Simulation summary

1. ordered InSe0.75S0.25 (P3m1): PET-OMat-S+D3(BJ) (machine-learned potential) elastic constant C44 7.21 GPa
2. aluminum: PBEsol elastic constant C44 39.47 GPa, Poisson's ratio (Hill average) 0.315, longitudinal speed of sound in a polycrystal 6.856 km/s, transverse speed of sound in a polycrystal 3.567 km/s, elastic Debye temperature 469.3 K [lab value: C44 28.3 GPa (fcc, single crystal), Poisson's ratio 0.345 (fcc), longitudinal speed of sound 6420 m/s, or 6.42 km/s (298 K, rolled), transverse speed of sound 3.04 km/s (approximate), Debye temperature 428 K (compiled low-temperature limit)]
3. beta-copper(I) bromide (P6_3mc): SevenNet-l3i5 (machine-learned potential) elastic constant C44 8.58 GPa, Poisson's ratio (Hill average) 0.401, longitudinal speed of sound in a polycrystal 3.384 km/s, transverse speed of sound in a polycrystal 1.374 km/s, elastic Debye temperature 162.6 K [lab value: CuBr (F-43m): longitudinal speed of sound 3.33 km/s (single crystal, low temperature, resonant Brillouin scattering), Debye temperature 207 K (300 K)]
4. HgZn4S5 (I-4m2): Stillinger-Weber (force field) elastic constant C44 21.98 GPa, Poisson's ratio (Hill average) 0.373, longitudinal speed of sound in a polycrystal 4.535 km/s, transverse speed of sound in a polycrystal 2.041 km/s, elastic Debye temperature 249.2 K